DFT results

crystal; symmetry; system; functional; remark; result; measured
filled skutterudite LaFe4Sb12; -; (111)-plane biaxial strain: +2.25%, cell clamped out of plane; DFT-PBEsol; -; "mean density of states in a window of roughly ±0.4 eV centred on E_F 0.377 states/eV per atom; degree of spin polarisation around E_F -38.64 %; largest on-site spin moment 0.307 Bohr magnetons; strain-induced change in total energy 15.01 meV/atom; mean in-plane stress (negative in compression) 4.662 GPa"; -
Zr4Nb2C3N3; P-3m1; ordered P-3m1 structure with 33% unlike-atom pairs; revPBE; -; mean density of states in a window of roughly ±0.4 eV centred on E_F 0.297 states/eV per atom; -
cubic vanadium monoxide; -; (110) biaxial strain, ε = -3%; AM05; -; "mean density of states in a window of roughly ±0.4 eV centred on E_F 0.721 states/eV per atom; largest on-site spin moment 1.554 Bohr magnetons"; -
Sr5Si3; I4/mcm; -; DFT-PBE; doubtful; mean density of states in a window of roughly ±0.4 eV centred on E_F 0.476 states/eV per atom; -
Ge7C; C2/m; (001) biaxial strain, ε = +1.5%; DFT (LDA); -; "mean density of states in a window of roughly ±0.4 eV centred on E_F 0.103 states/eV per atom; strain-induced change in total energy 5.100 meV/atom; mean in-plane stress (negative in compression) 2.615 GPa"; -
HfTi2VO8; Pmmm; +2% uniaxial strain along [001]; DFT-PBEsol; doubtful: the average over energy may be far from the value at the Fermi level itself, and can even change the other way; mean density of states in a window of roughly ±0.4 eV centred on E_F 0.257 states/eV per atom; -
Ti3WNi2Al6; P2/m; -; SCAN; -; mean density of states in a window of roughly ±0.4 eV centred on E_F 0.528 states/eV per atom; -
nickel antimony sulfide; P213; (001) biaxial strain, ε = +2.4%; DFT-PBEsol; -; "mean density of states in a window of roughly ±0.4 eV centred on E_F 0.458 states/eV per atom; strain-induced change in total energy 12.75 meV/atom; mean in-plane stress (negative in compression) 5.072 GPa"; -
Pd3Co3GeSi2; P-6; no spin; DFT-PBEsol; doubtful; mean density of states in a window of roughly ±0.4 eV centred on E_F 0.947 states/eV per atom; -
Mg2CdWTe6; Pmmn; -; DFT-PBEsol; -; "mean density of states in a window of roughly ±0.4 eV centred on E_F 0.512 states/eV per atom; E − E(Imm2) -32.43 meV/atom"; -
In2Al4PAs5; P3m1; under +5.4% shear between [1-100] and [11-20]; rSCAN; -; mean density of states in a window of roughly ±0.4 eV centred on E_F 0.257 states/eV per atom; -
HfTaC2; Cm; -; rSCAN; -; mean density of states in a window of roughly ±0.4 eV centred on E_F 0.242 states/eV per atom; -
LaMn4Al8; I4/mmm; -; DFT-PBEsol; -; "mean density of states in a window of roughly ±0.4 eV centred on E_F 0.714 states/eV per atom; degree of spin polarisation around E_F -16.02 %; largest on-site spin moment 2.169 Bohr magnetons"; -
TiMoN; P21/c; -; DFT-PBE; -; "mean density of states in a window of roughly ±0.4 eV centred on E_F 0.657 states/eV per atom; VRH shear modulus G 89.24 GPa; aggregate Young's modulus Y (VRH) 233.6 GPa; max. Γ phonon freq. (computed cell) 635.5 cm⁻¹; Poisson's ratio ν_H in the Hill approximation 0.309; longitudinal sound speed in the polycrystalline material 6.718 km s⁻¹"; -
MnTi2O4; Fd-3m; -; DFT-PBEsol; -; "mean density of states in a window of roughly ±0.4 eV centred on E_F 0.538 states/eV per atom; degree of spin polarisation around E_F -32.84 %; largest on-site spin moment 3.998 Bohr magnetons"; -
WMo3STe7; Pm; +6.75% shear strain between [010] and [001]; r²SCAN+D3(BJ); -; "mean density of states in a window of roughly ±0.4 eV centred on E_F 0.285 states/eV per atom; strain-induced change in total energy 7.280 meV/atom; stress in shear 1.147 GPa"; -
manganese; Fmmm; -; DFT-r2SCAN; -; "mean density of states in a window of roughly ±0.4 eV centred on E_F 1.157 states/eV per atom; largest on-site spin moment 2.391 Bohr magnetons"; Mn (α): ordered moment = 1.9 μB (for Mn, site I)
Co4NiSi10; R-3m; -; DFT (LDA); -; mean density of states in a window of roughly ±0.4 eV centred on E_F 0.298 states/eV per atom; -
Pb3Ge7C2; Cm; at the lattice parameters of Sn3Ge7C2; DFT-r2SCAN; -; mean density of states in a window of roughly ±0.4 eV centred on E_F 0.219 states/eV per atom; -
PdPt5GeSi5; Pm; -; AM05; -; mean density of states in a window of roughly ±0.4 eV centred on E_F 0.205 states/eV per atom; -
In5GaSbBi5; Pmm2; -; revPBE+D3(BJ); -; mean density of states in a window of roughly ±0.4 eV centred on E_F 0.345 states/eV per atom; -
HfWGeSiO8; P-1; -; DFT (LDA); -; mean density of states in a window of roughly ±0.4 eV centred on E_F 0.225 states/eV per atom; -
CoPt2Ni3Si6; P4mm; -; DFT-PBEsol; -; "mean density of states in a window of roughly ±0.4 eV centred on E_F 0.297 states/eV per atom; VRH shear modulus G 72.04 GPa; aggregate Young's modulus Y (VRH) 192.7 GPa; elastic modulus C11 220.4 GPa; elastic modulus C12 196.0 GPa; elastic modulus C13 138.6 GPa"; -
Mn5Se8; C2/m; -; RPBE; -; "mean density of states in a window of roughly ±0.4 eV centred on E_F 0.650 states/eV per atom; degree of spin polarisation around E_F 4.45 %; largest on-site spin moment 2.730 Bohr magnetons"; -
TiTaC2; P2/m; -0.75% strain applied along the [001] axis; TPSS; -; mean density of states in a window of roughly ±0.4 eV centred on E_F 0.288 states/eV per atom; -
TiTaNbC3; P-3m1; at 4 GPa; DFT (LDA); -; mean density of states in a window of roughly ±0.4 eV centred on E_F 0.310 states/eV per atom; -
CuMnSb; I-4m2; -; DFT-PBE; -; "mean density of states in a window of roughly ±0.4 eV centred on E_F 0.315 states/eV per atom; largest on-site spin moment 4.316 Bohr magnetons"; CuMnSb (F-43m): ordered moment = 3.8 μB (single crystal, for Mn, single-crystal neutron diffraction at low temperature)
Hf3NbFe8; P3m1; non-spin-polarized; DFT (LDA); -; mean density of states in a window of roughly ±0.4 eV centred on E_F 1.504 states/eV per atom; -
WPtSe4; Pmn21; -; rev-vdW-DF2; -; mean density of states in a window of roughly ±0.4 eV centred on E_F 0.551 states/eV per atom; -
LuMn6Sn4Ge2; P6/mmm; -; SCAN; -; "mean density of states in a window of roughly ±0.4 eV centred on E_F 0.527 states/eV per atom; degree of spin polarisation around E_F -21.44 %; largest on-site spin moment 2.594 Bohr magnetons"; -
Ni8GeSi7; Cm; (001) biaxial strain, ε = -0.8%; DFT-r2SCAN; -; "mean density of states in a window of roughly ±0.4 eV centred on E_F 0.265 states/eV per atom; mean in-plane stress (negative in compression) -2.263 GPa"; -
Ta5NbN6; Cm; +1% biaxial strain in the (010) plane, other dimensions held; DFT-PBE; -; "mean density of states in a window of roughly ±0.4 eV centred on E_F 0.120 states/eV per atom; strain-induced change in total energy 4.922 meV/atom; mean in-plane stress (negative in compression) 6.960 GPa"; -